optB88-vdW predicts that β-NaS (P6_3/mmc) has a directionally averaged hole effective mass (harmonic mean) of 0.949 m0. mBJ gives Zn4SSeTe2 (P3m1) a calculated direct band gap of 1.775 eV. PBEsol predicts that PdNiB (Pmn2_1) has an electronic density of states near the Fermi level (within about 0.2 eV) of 0.326 states/eV per atom. Experimentally, unstrained NiSi (Pnma) has a volume of 12.15 Å³/atom (diffraction). PBEsol gives B20 NiSi (P2_13) (ε_biax = +1.2% in the (001) plane) a volume per atom of 11.2 Å3/atom. MACE-MPA-0 (machine-learned potential) predicts that NbMo (Pm-3m) has an incompressibility of 254 GPa. r2SCAN+D3(BJ) predicts that TaWMo2S8 (Imm2) (ε_biax = +2.4% in the (010) plane) has a cell parameter a of 3.287 Å, a unit-cell parameter b of 24.32 Å, a c of 5.700 Å, a mass density of 5.927 g cm⁻³, an average nearest-neighbor distance ⟨dNN⟩ of 2.428 Å and a minimum first-shell coordination distance d_min of Ta of 2.449 Å. PBEsol gives Ga6P5As (C222) (remark: doubtful) an effective mass of electrons of 0.39 m0. LAK predicts that tetragonal ZrO2 (ε = +1% along [001], all other strain components zero) has an effective mass of electrons of 0.89 m0. PBE gives vacancy-ordered double perovskite Rb2SnBr6 (Fm-3m) (-0.5% biaxial strain in the (110) plane) a volume per atom of 36.7 Å3/atom. LDA predicts that Cd2Zn2S3Se (P3m1) (+1.5% biaxial strain in the (0001) plane) has a calculated energy band gap of 0.96 eV. rev-vdW-DF2 gives SnPt2S3Se3 (P3m1) (-0.75% uniaxial deformation along [11-20]) a ΔE vs. the undeformed cell of 0.486 meV/atom and a uniaxial normal stress (compression negative) of -0.965 GPa. MACE-MPA-0 (machine-learned potential) gives CdSn2ZnO4 (Imm2) a volume per atom of 19.3 Å3/atom.